First-principles data

| Formula | Symmetry | System | Method | Result | expt. |
|---|---|---|---|---|---|
| monoclinic Fe2LiCsS4 | Cm | - | a study of an altermagnet's splitting in HSE06 (with r²SCAN's k-mesh correction) | mean altermagnetic spin-splitting energy calculated with the HSE06 hybrid functional 0.122 eV | - |
| L10 CdPt | - | - | r2SCAN | net magnetization 0.00 Bohr magnetons per atom | - |
| triclinic RuSiP3 | P-1 | - | r2SCAN | net magnetization 0.00 Bohr magnetons per atom | - |
| tetragonal Fe2KS2 | I4/mmm | - | r2SCAN | V/N 19.3 Å^3/atom | - |
| orthorhombic NiDyB4 | Imma | - | PBE | ρ 7.11 g/cm^3; energy above the convex hull of competing phases 67 meV/atom; total density of states (TDOS) at E_F 0.40 per eV per atom | - |
| tetragonal Al8Mn4Ca | I4/mmm | - | r2SCAN | V/N 16.0 Å^3/atom | - |
| orthorhombic chromium(II,III) fluoride | Fmmm | - | r²SCAN+U | V/N 15.1 Å^3/atom | Cr2F5 (C2/c): volume 12.87 Å³/atom (diffraction) |
| rhombohedral Sn2KRbI6 | R3 | - | r²SCAN+rVV10 | V/N 44.9 Å^3/atom | - |
| Ba2Ag5Zn5 | Amm2 | - | r2SCAN | V/N 21.5 Å^3/atom | - |
| trigonal Cu3Li4PS3 | P3m1 | no spin | r2SCAN | E_form -0.68 eV per atom | - |
| rhombohedral silver bismuth telluride | R-3m | - | r²SCAN+rVV10 | net magnetization 0.00 Bohr magnetons per atom | - |
| tetragonal Y2BaH7 | I4/mmm | - | r2SCAN | E_form -0.68 eV per atom | - |
| orthorhombic Cu2TlBr3 | Cmcm | - | HSE06 | computed direct gap E_g^dir 3.31 eV | - |
| rhombohedral lead nickelate | R3c | - | PBE | ρ 8.74 g/cm^3; energy above the convex hull of competing phases 88 meV/atom; atomisation energy per atom 4.21 eV per atom; total density of states (TDOS) at E_F 0.26 per eV per atom | - |
| cubic MnZn3Te4 | P-43m | - | r²SCAN+rVV10 | ρ 5.47 g/cm^3; energy above the convex hull of competing phases 15 meV/atom; atomisation energy per atom 2.84 eV per atom | - |
| Y2Co17 | R-3m | - | r2SCAN | ρ 8.21 g/cm^3; energy above the convex hull of competing phases -14 meV/atom; atomisation energy per atom 4.73 eV per atom; total density of states (TDOS) at E_F 0.89 per eV per atom | Y2Co17 (phase not stated): density 8.03 g/cm³ |
| rhombohedral Tc2MnSrBa2O9 | R-3m | - | r²SCAN+U | E_form -2.48 eV per atom | - |
| TaNbB2 | Pmmn | - | PBE | E_form -0.81 eV per atom | - |
| orthorhombic Bi2Tl3HgNa2 | Cmmm | - | r2SCAN | computed energy gap 0.00 eV | - |
| cubic InNbCo2 | Fm-3m | - | r2SCAN | E_form -0.13 eV per atom | - |
| cubic NiCoMnGe | F-43m | - | PBEsol | net magnetization 1.15 Bohr magnetons per atom | NiCoMnGe (alloy, Fm-3m): saturation moment per atom 1.025 μB (5 K, magnetisation isotherm to 50 kOe) |
| orthorhombic chromium(III) sulfide | Pnma | - | r2SCAN | ρ 3.67 g/cm^3; energy above the convex hull of competing phases 47 meV/atom; atomisation energy per atom 4.16 eV per atom | Cr2S3 (phase not stated): density 3.8 g/cm³ (at STP), cohesive energy 4.05 eV per atom (heats of formation) |
| tetragonal MgAgO2 | P4_2/mmc | - | r2SCAN | E_form -1.46 eV per atom | - |
| monoclinic YLaS2I2 | P2/c | - | HSE06 | computed energy gap 3.68 eV | - |
| TaCuAl | Cmcm | - | PBE | ρ 10.28 g/cm^3; energy above the convex hull of competing phases -50 meV/atom; atomisation energy per atom 5.31 eV per atom; total density of states (TDOS) at E_F 0.46 per eV per atom | - |
| tetragonal AlKS2 | I-42d | - | r²SCAN+rVV10 | net magnetization 0.00 Bohr magnetons per atom | - |
| trigonal Sn2NbScLi2 | P-3m1 | - | r2SCAN | ρ 5.81 g/cm^3; energy above the convex hull of competing phases 118 meV/atom; atomisation energy per atom 3.72 eV per atom; total density of states (TDOS) at E_F 0.17 per eV per atom | - |
| spinel CdIn2Se4 | Fd-3m | - | r²SCAN+rVV10 | modulus of rigidity (G) 19 GPa; Young's modulus (Y) 51 GPa | - |
| orthorhombic SnHfY | Pnma | - | r2SCAN | highest magnetic moment on any atom 0.53 μ_B; saturation magnetization 0.19 T; modulus of the electron spin polarization P(E_F) 16 %; E(lowest non-FM order) − E(FM) 22 meV per magnetic atom | - |
| CuFeCrO4 | Imma | - | r²SCAN+U | V/N 10.4 Å^3/atom | - |
| orthorhombic NiCs2O3 | Cmcm | - | r²SCAN+U | V/N 22.2 Å^3/atom | - |
| orthorhombic BiLaO2Te | Cmcm | - | PBE | V/N 21.7 Å^3/atom | - |